With PBEsol, we obtain for Ba1 Pd2 Sb2 (P4/mmm) (biaxially strained by -1% in the (001) plane) a relative change in the (001) interplanar spacing of 0.993 %.

With r²SCAN, we obtain for Al1 Cu1 Nb2 (Pmmm) (biaxially strained by -0.5% in the (001) plane) a longest Al–neighbour distance in the first coordination sphere of 2.825 Å and a relative change in the (001) interplanar spacing of 0.440 %.

With PET-OMat-S (machine-learned potential), we obtain for Hf1 N2 Ti1 (P-6m2) a G_VRH of 127.5 GPa, an E_Hill of 325.6 GPa, a stiffness matrix element C11 of 447.0 GPa, a stiffness matrix element C12 of 146.9 GPa, a stiffness matrix element C13 of 117.5 GPa and a stiffness matrix element C33 of 535.9 GPa.

Calculations on Ga2 In1 N3 (I-4m2) (uniaxial strain ε = -1% along [001]) with PBEsol yield a calculated minimum direct energy gap of 0.691 eV.

With rVV10, we obtain for O6 Pb1 Sn1 Sr2 (Fm-3m) (fixed Sr₂TiSnO₆ cell) a calculated minimum direct energy gap of 1.410 eV.

With HSE06@PBE, we obtain for Ge1 O7 Si1 Y2 (Cm) (biaxially strained by -1% in the (010) plane) a calculated minimum direct energy gap of 6.200 eV.

In the lab, CO2 (Pa-3) at ambient pressure shows a volume of 14.82 Å³/atom (150 K, diffraction). With PBE, we obtain for alpha-cristobalite-like CO₂ (P = 4 GPa) an average volume per atom of 7.6 Å^3/atom.

With HSE06, we obtain for Hf1 O6 Sr2 Ti1 (P4mm) (remark: doubtful: it includes the strain energy of another functional's geometry) a structural energy difference relative to the P4/mmm form of 0.03 meV/atom.

With PBEsol, we obtain for BiVTe4 (P2/m) (-2.4% biaxial strain in the (001) plane) a total magnetic moment per atom of 0.14 μB per atom.

Calculations on BiIn2SbTe6 (R3m) (-2% biaxial strain in the (001) plane) with PBE+D3(BJ) yield a calculated Eg of 0.00 eV.

With PBE+D3(BJ), we obtain for As1 Ga1 In1 P1 (R3m) an average volume per atom of 24.5 Å^3/atom.

Calculations on Bi1 Li6 Sb1 (P-6m2) with r²SCAN yield a calculated Eg of 0.78 eV.

Calculations on SnSiO4 (P2) (on the lattice of TiSiO4) with PBEsol (remark: doubtful) yield a reciprocal of the direction-averaged inverse hole effective mass of 4.829 m₀.

With r²SCAN, we obtain for Ga1 N2 Sc1 (P3m1) (fixed InGaN₂ cell) (remark: doubtful) a reciprocal of the direction-averaged inverse hole effective mass of 0.872 m₀.

With r²SCAN, we obtain for Cu2InGaO4 (C2/m) (at 7.5 GPa) a longest In–neighbour distance in the first coordination sphere of 2.144 Å and a relative change in volume ΔV/V0 of -4.537 %.

Calculations on Cd1 O2 Zn1 (R3m) with HSE06 yield a calculated minimum direct energy gap of 1.358 eV.

Calculations on Al1 As3 Sb2 (I-4m2) with MS2 yield an average volume per atom of 27.7 Å^3/atom.

Calculations on Ge2 O8 Si1 Sn1 (P-1) ((001) biaxial strain, ε∥ = +1%, ε⊥ = 0) with PBEsol yield a calculated Eg of 1.03 eV.

Calculations on Pb2ZrTiO6 (R3m) with HSE06 yield a calculated minimum direct energy gap of 4.274 eV.

With PET-OMAD-S (machine-learned potential), we obtain for As2 Ga1 In3 N2 (P-4m2) (remark: without LO-TO splitting) a maximum zone-center phonon frequency (no LO-TO splitting) of 455 1/cm.

With PBE, we obtain for C6 Nb1 Ta4 W1 (P3m1) a density ρ of 13.37 g/cm^3, a mean nearest-neighbour distance of 2.223 Å, an a-axis length of 3.155 Å, a lattice parameter c of 15.44 Å and a mean bond length between the Nb site and its 6 nearest neighbours of 2.246 Å.

With PET-OMat-S (machine-learned potential), we obtain for C2 Si1 Zr1 (R3m) a formation energy from the elements of 0.03 eV atom⁻¹.

Calculations on Ag1 Bi1 Br6 Cs1 K1 (F-43m) (biaxially strained by +2.25% in the (110) plane) with GLLB-SC yield a calculated minimum direct energy gap of 3.267 eV.

Calculations on NbMo3S7Se (P3m1) with PBE+D3(BJ) yield a formation energy from the elements of -1.00 eV atom⁻¹.

Calculations on Al4 Ni1 Pt3 (R3) (uniaxial strain ε = +1.5% along [11-20]) with PBE (remark: doubtful) yield a DOS within ~0.2 eV of EF of 0.209 states/eV per atom.

With PBEsol, we obtain for Ag1 Cr1 O2 (C2/m) ((100) biaxial strain, ε∥ = -3%, ε⊥ = 0) a mean nearest-neighbour distance of 1.959 Å, a minimum first-shell distance around Ag of 2.026 Å and a longest Ag–neighbour distance in the first coordination sphere of 2.026 Å.

Calculations on In4 S1 Se3 (P-3m1) (P-3m1-ordered, unlike-pair fraction 17%) with r2SCAN+D3(BJ) yield a formation energy from the elements of -0.68 eV atom⁻¹.

Calculations on MnFe3B4 (Pm) (-2% biaxial strain in the (001) plane) with r²SCAN yield a DOS within ~0.2 eV of EF of 0.513 states/eV per atom, a spin polarization around the Fermi energy of -31.18 % and a maximum local spin moment of 2.187 μ_B.

With r²SCAN, we obtain for Pt2Al3 (P-3m1) an average volume per atom of 15.9 Å^3/atom.

Calculations on MoN (P63/mmc) (+2.4% uniaxial strain along [0001]) with SevenNet-0 (machine-learned potential) yield an energy relative to the unstrained structure of 11.93 meV/atom and a uniaxial stress (+ tensile, − compressive) of 15.86 GPa.

Calculations on Hf4 S7 Se1 (R3m) with PBE yield a reciprocal of the direction-averaged inverse hole effective mass of 0.499 m₀, a G_VRH of 28.72 GPa, an E_Hill of 70.14 GPa, a stiffness matrix element C11 of 82.61 GPa and a stiffness matrix element C12 of 22.41 GPa.

With PET-OMAD-S (machine-learned potential), we obtain for Mg5 O6 Zn1 (P31m) (P = 20 GPa) an average volume per atom of 9.9 Å^3/atom.